tetragonal Y$_{2}$Mn$_{2}$O$_{5}$ (yttrium manganese oxide) (I4/mmm) | r²SCAN+U | E$_{f}$ -2.83 eV per atom
orthorhombic Mn-Fe compound MnFe (Cmmm) | r²SCAN | mass per unit volume 7.31 g/cm³ | E$_{coh}$ per atom 3.90 eV per atom | total DOS at the Fermi energy 0.407 per eV per atom
hexagonal NiRh$_{2}$Sb$_{3}$ (nickel rhodium antimonide) (P6$_{3}$/mmc) | r²SCAN+rVV10 | mass per unit volume 8.98 g/cm³ | decomposition energy ΔE$_{d}$ (compound minus competing phases) 269 meV/atom | E$_{coh}$ per atom 4.34 eV per atom | total DOS at the Fermi energy 0.69 per eV per atom
orthorhombic Cu$_{2}$MgO$_{4}$ (copper magnesium oxide) (Imma) | r²SCAN+U | largest local moment 0.99 μB | magnetization 0.66 T | magnitude of the spin polarisation of the Fermi-level density of states 21 % | E(lowest non-FM order) − E(FM) 23 meV per magnetic atom
orthorhombic LaHfSbO$_{5}$ (Cmcm) | the learned potential PET-MAD, at its own relaxed structure and not DFT's | MLIP-relaxed volume 15.47 Å3/atom | formation energy from a machine learning potential at its own optimized geometries -3.005 eV per atom | MLIP energy above competing phases (MLIP-relaxed structures) 91 meV/atom
Co3PdAs2 (P4mm) | r²SCAN | E$_{f}$ -0.10 eV per atom
hexagonal TiWS$_{4}$ (titanium tungsten sulfide) (P6$_{3}$/mmc) | r²SCAN+rVV10 | volume per atom 18.4 Å3/atom
orthorhombic Rb-Cd-In-Bi compound RbCdInBi$_{2}$ (Cmme) | r²SCAN | E$_{f}$ -0.30 eV per atom
monoclinic Cu$_{7}$O$_{6}$ (copper oxide) (P2/m) | r²SCAN | volume per atom 10.9 Å3/atom
cubic Mn-Cu-Al compound Mn$_{2}$CuAl (Fm$\bar{3}$m), double counting: fixed, kelvin: 600 | r²SCAN+DMFT at 600 K with a fixed double counting | magnetic-ion PDOS normalized to the total DOS at the poorer DMFT gap edge (0 when the gap is absent or determined by a wide band) 0.00 %
monoclinic Zn$_{2}$In$_{2}$Se$_{5}$ (zinc indium selenide) (C2) | r²SCAN+rVV10 | E$_{f}$ -0.75 eV per atom
rhombohedral La$_{3}$InO$_{6}$ (lanthanum indium oxide) (R3) | r²SCAN | mass per unit volume 6.46 g/cm³ | decomposition energy ΔE$_{d}$ (compound minus competing phases) 89 meV/atom | E$_{coh}$ per atom 6.27 eV per atom
orthorhombic K$_{2}$AgO(NO$_{3}$) (Pca2$_{1}$) | r²SCAN | mass per unit volume 3.24 g/cm³ | decomposition energy ΔE$_{d}$ (compound minus competing phases) 65 meV/atom | E$_{coh}$ per atom 3.50 eV per atom
tetragonal MnAlSi (manganese aluminum silicide) (I4mm) | r²SCAN | volume per atom 12.0 Å3/atom
monoclinic Ba-Al-Sn compound BaAlSn$_{3}$ (Cm) | r²SCAN | mass per unit volume 5.54 g/cm³ | decomposition energy ΔE$_{d}$ (compound minus competing phases) -1 meV/atom | E$_{coh}$ per atom 3.50 eV per atom | total DOS at the Fermi energy 0.11 per eV per atom
hexagonal Mn-Sn compound Mn$_{2}$Sn (P6$_{3}$/mmc) | r²SCAN | shear modulus μ 30 GPa | E 78 GPa
triclinic RaFe$_{2}$O$_{3}$(OH)$_{2}$·9H$_{2}$O (P$\bar{1}$) | r²SCAN+U+rVV10 | bulk modulus K 25 GPa
tetragonal Hf-Fe-Cu compound Hf$_{5}$Fe$_{2}$Cu (P4/mmm) | r²SCAN (remark: the magnetic order is undecided) | largest local moment 1.43 μB | magnetization 0.15 T | magnitude of the spin polarisation of the Fermi-level density of states 8 % | E(lowest non-FM order) − E(FM) 0.0 meV per magnetic atom
monoclinic LiFeSe$_{2}$ (lithium iron selenide) (Cm) | HSE06 | E$_{f}$ -0.81 eV per atom
monoclinic Na$_{2}$MgSc$_{2}$Te$_{5}$ (sodium magnesium scandium telluride) (C2/m) | r²SCAN+rVV10 | shear modulus μ 25 GPa | E 63 GPa
orthorhombic YScMnNiIr (Pmn2$_{1}$) | r²SCAN | computed E$_{gap}$ 0.00 eV
cubic Nb-Mo compound Nb$_{3}$Mo (Fm$\bar{3}$m) | r²SCAN | E$_{f}$ -0.05 eV per atom
triclinic La$_{2}$SiO$_{4}$ (P$\bar{1}$) | r²SCAN | computed minimum direct energy gap 1.33 eV
rhombohedral C$_{3}$H (R$\bar{3}$m) | r²SCAN+rVV10 | bulk modulus K 131 GPa
hexagonal Mg$_{2}$MoCr$_{3}$C$_{2}$ (magnesium molybdenum chromium carbide) (P6$_{3}$/mmc) | r²SCAN | shear modulus μ 81 GPa | E 191 GPa
cubic Mn-Nb-Al compound Mn$_{2}$NbAl (Fm$\bar{3}$m) | PBEsol | largest local moment 1.14 μB | magnetization 0.45 T | magnitude of the spin polarisation of the Fermi-level density of states 97 % | E(lowest non-FM order) − E(FM) 54 meV per magnetic atom
cubic Ni-Al compound NiAl$_{2}$ (Fm$\bar{3}$m) | r²SCAN | volume per atom 14.9 Å3/atom
trigonal Zn$_{3}$MoO$_{6}$ (zinc molybdenum oxide) (P31m) | r²SCAN | shear modulus μ 16 GPa | E 43 GPa
tetragonal Zn$_{3}$Fe$_{2}$GeS$_{8}$ (P$\bar{4}$2$_{1}$c) | r²SCAN | largest local moment 3.43 μB | magnetization 0.00 T | E(lowest non-FM order) − E(FM) -471 meV per magnetic atom
V2Pd4Cu (Immm) | r²SCAN | shear modulus μ 75 GPa | E 198 GPa
trigonal MgTe (magnesium telluride) (P$\bar{3}$m1) | r²SCAN+rVV10 | volume per atom 33.1 Å3/atom; vs measured: MgTe (P63mc): volume 32.42 Å³/atom (diffraction)
monoclinic SbAs (antimony arsenide) (C2/m) | r²SCAN+rVV10 | volume per atom 27.3 Å3/atom; vs measured: SbAs (R-3m): volume 25.35 Å³/atom (diffraction)